First-principles data

- beta-FeB (space group Pnma): PBE magnetic moment 0.59 μB/atom; vs observed: saturation moment per atom = 0.549 μB (powder, magnetometry)